orthorhombic ordered Ge₀.₂₅Si₀.₇₅(100) surface (space group No. 31) (slab thickness 3.9 Å, H-passivated) was studied in HSE06@PBE, where its calculated bandgap equals 3.7 eV.

zinc-blende MgO was studied in PBEsol+U, where its calculated bandgap equals 3.5 eV. When MgO (Fm-3m) is measured, the band gap is 7.8 eV.

The (10-10) surface of ZrAlN2 (space group P-3m1) (7.8 Å film) was studied in BLYP, where its calculated bandgap equals 0.0 eV.

rhombohedral Al3 Cd2 Cr1 S8 (space group No. 166) was studied in WC, where its calculated bandgap equals 1.3 eV.

Within DFT (PBEsol), orthorhombic Cr1 La4 O12 W1 (space group No. 38) is found to have a calculated bandgap of 2.5 eV.

monoclinic As1 In3 P1 Sb1(010) surface (space group No. 8) (t_film = 8.7 Å) was studied in DFT (r2SCAN), where its calculated bandgap equals 1.3 eV.

Within hybrid DFT (HSE06), monoclinic ordered Zr₀.₅Ti₀.₅O₂(100) surface (space group No. 4) (t_film = 9.9 Å) is found to have a calculated bandgap of 4.1 eV. Experimentally, bulk Zr0.5Ti0.5O2 (alloy, Pbcn) has a band gap of 3.65 eV (diffuse reflectance at room temperature).

Within hybrid DFT (HSE06), a (100) surface slab of Al3 As1 P2 (~8 Å slab cut parallel to {110} of the cubic parent structure, with Sb occupying the outermost As sites) is found to have a calculated bandgap of 1.9 eV.

tetragonal Ag1 Cu1 Sn1(100) surface (space group No. 139) (t_film = 4.1 Å) was studied in DFT (PBEsol), where its calculated bandgap equals 0.0 eV.

Within HSE06@PBE, anti-CdCl2-type Cs₂O(11-20) surface (t_film = 10.3 Å) is found to have a calculated bandgap of 2.1 eV. Experimentally, bulk Cs2O (R-3m) has a band gap of 2.0 eV (approximate).

tetragonal gamma-LiAlO₂ was studied in DFT (PBE), where its calculated bandgap equals 4.6 eV.

Within rev-vdW-DF2, the (110) surface of SnGe (space group F-43m) (8.8 Å film, hydrogen-capped) is found to have a calculated bandgap of 0.5 eV.

Within HSE06@PBE, rhombohedral ordered SrClBr₀.₅I₀.₅(11-20) surface (space group No. 160) (t_film = 4.8 Å) is found to have a calculated bandgap of 5.1 eV.

A (110) film of Hf2Au (about 9 Å thick, with Cu for the outermost Au) was studied in optB88-vdW, where its calculated bandgap equals 0.0 eV.

rhombohedral Au1 Sb1 Te2(11-20) surface (space group No. 160) (t_film = 8.3 Å) was studied in SCAN, where its calculated bandgap equals 0.0 eV.

Within hybrid DFT (HSE06), a (11-20) film of InAlN2 (about 8 Å thick (on the ordered crystal's own axes), with Ga for the outermost In) is found to have a calculated bandgap of 2.5 eV.

orthorhombic C1 Si2(010) surface (space group No. 20) (t_film = 3.7 Å) was studied in BLYP, where its calculated bandgap equals 0.0 eV.

Within PBEsol+D3(BJ), tetragonal Ba1 S3 Sr1 (space group No. 109) is found to have a calculated bandgap of 1.1 eV.

Within hybrid DFT (HSE06), orthorhombic Cd1 Pb1 S2(100) surface (space group No. 31) (t_film = 5.8 Å) is found to have a calculated bandgap of 1.4 eV.

Within DFT (PBE), TiO2 (space group P6222) is found to have a calculated bandgap of 3.5 eV. In the lab, TiO2 (phase not stated) shows a band gap of 3.0 eV (298 K).

Within PBE+D3(BJ), monoclinic Mo2 S6 W1 (space group No. 8) is found to have a calculated bandgap of 0.8 eV.

Within HSE06@PBE, zinc-blende BN is found to have a calculated bandgap of 5.9 eV. Experiment gives it a band gap of 6.0 eV (cubic).

Within RPBE, hexagonal ordered Si₀.₅Sn₀.₅(0001) surface (space group No. 187) (slab thickness 7.0 Å, H-passivated) is found to have a calculated bandgap of 0.5 eV.

Within GW (G0W0@PBE), CuAu-ordered Ga2AsP (space group P-4m2) is found to have a calculated bandgap of 1.5 eV. Experiment gives Ga2AsP (alloy, F-43m) a band gap of 2.0 eV (300 K).

rhombohedral C2 Si1 Zr1(11-20) surface (space group No. 160) (t_film = 5.0 Å) was studied in DFT (PBEsol), where its calculated bandgap equals 0.0 eV.

Within HSE06@PBE, a free-standing 2D crystal of trigonal S1 Se1 W1 (space group No. 164) (1L) is found to have a calculated bandgap of 2.3 eV. Experiment gives S1 Se1 W1 (P3m1) an optical gap of 1.9 eV (film, 1 layer, 0 K, photoluminescence).

Within DFT (r2SCAN), tetragonal Ge2 Ni2 Sr1 (space group No. 139) is found to have a calculated bandgap of 0.0 eV. Experiment gives it a band gap of 0 eV (ThCr2Si2 type, a metal, no gap).

distorted antiperovskite Ca₃NAs(001) surface (t_film = 13.3 Å) was studied in DFT (PBE), where its calculated bandgap equals 0.9 eV.

Within HSE06@PBE, orthorhombic Ge3 Si2 Sn1(010) surface (space group No. 44) (slab thickness 12.1 Å, H-passivated) is found to have a calculated bandgap of 1.2 eV.

The (001) surface of Cu2MnSn (space group Cmcm) (4.3 Å film) was studied in DFT (r2SCAN), where its calculated bandgap equals 0.0 eV.

Within HSE06@PBE, the (001) surface of wulfenite (PbMoO4) (space group I41/a) (12.3 Å film) is found to have a calculated bandgap of 4.2 eV.

Within DFT (PBE), orthorhombic SrF₂(010) surface (t_film = 5.7 Å) is found to have a calculated bandgap of 6.1 eV.